{"compound": "SnSSe", "space_group": "P3m1", "system": "freestanding sheet, N = 3 layers", "method": "HSE06@PBE", "theoretical band gap [eV]": 1.34, "lab value": "SnSSe (alloy, P-3m1): band gap = 1.59 eV (nanostructure, diffuse reflectance)"}
{"compound": "3C-AlN", "system": "(110) slab, thickness t = 7.7 Å", "method": "RPBE", "theoretical band gap [eV]": 2.46, "lab value": "bulk AlN (zinc blende, F-43m): band gap = 5.34 eV (indirect)"}